How well do first-principles methods describe C10H8N2Se (P-1)?

### Volume
| source | value | notes |
|---|---|---|
| r2SCAN+rVV10 | 10.25 Å³/atom | calculated |
| expt. | 10.78 Å³/atom | 110 K, diffraction |
| expt. | 11.11 Å³/atom | 291 K, diffraction |